{"compound": "Y₂O₃(110)–Ir(001) interface", "method": "r²SCAN+rVV10", "remark": "this method failed a lab check: a work of adhesion's change between two substrates", "work of separation [J/m²]": 2.06, "work of adhesion (at most twice the metal's surface energy) [J/m²]": 2.06, "contact angle [degrees]": 115}
{"compound": "MgAl₂O₄(100) covered by MgO(100)", "method": "r²SCAN+rVV10 with HSE06 band edges", "valence offset (film less substrate) [eV]": 1.92, "conduction offset (film less substrate) [eV]": 1.34}
{"compound": "ZnCr₄Se₃S(101̄2) slab", "space_group": "No. 162", "method": "r²SCAN", "work function [eV]": 4.2}
{"compound": "film of TaS₂(0001) on ScF₃(110)", "method": "r²SCAN+rVV10 with HSE06 band edges", "remark": "this method failed a lab check: a barrier's change between two metals on one substrate", "electron barrier [eV]": 2.91, "hole barrier [eV]": 5.88}
{"compound": "In0.1875Ga0.8125As0.25Sb0.75/In0.0625Al0.75Ga0.1875As0.125Sb0.875 on GaSb(001)", "method": "HSE06 + spin-orbit coupling", "electron barrier from the first layer into the second [eV]": 0.828, "hole barrier from the first layer into the second [eV]": 0.296, "calculated first layer's gap [eV]": 0.313, "calculated second layer's gap [eV]": 1.44}
{"compound": "BaS(100) on SrO₂(001)", "method": "r²SCAN+rVV10", "work of separation [J/m²]": 0.449, "shortest distance across [Å]": 2.71, "interface dipole [eV]": -0.0458}
{"compound": "monoclinic HfZrO₄(001) [ferroelectric hafnia (100)] covered by LiCl(100)", "method": "r²SCAN+rVV10 with HSE06 band edges", "valence offset (film less substrate) [eV]": -0.129, "conduction offset (film less substrate) [eV]": 2.04}
{"compound": "beta-MgPd₃(221) slab", "space_group": "No. 221", "method": "r²SCAN", "work function [eV]": 4.4}
{"compound": "GaAs0.9375P0.0625/AlAs on GaAs0.1875P0.8125(001)", "method": "HSE06 + spin-orbit coupling", "electron barrier from the first layer into the second [eV]": -0.411, "hole barrier from the first layer into the second [eV]": 0.580, "calculated first layer's gap [eV]": 1.52, "calculated second layer's gap [eV]": 1.69}
{"compound": "hexagonal CdS(101̄0) on SiC(100) (F4̄3m)", "method": "r²SCAN+rVV10", "shortest distance across [Å]": 1.78}
{"compound": "Ir(100) on CoSi(100)", "method": "r²SCAN+rVV10", "work of separation [J/m²]": 4.89, "shortest distance across [Å]": 2.26, "contact potential [eV]": 1.11}
{"compound": "tetragonal BiFeO₃", "method": "r²SCAN+U", "volume [Å³ per atom]": 13, "measured": "BiFeO3 (R3c): volume = 12.46 Å³/atom (298 K, diffraction)"}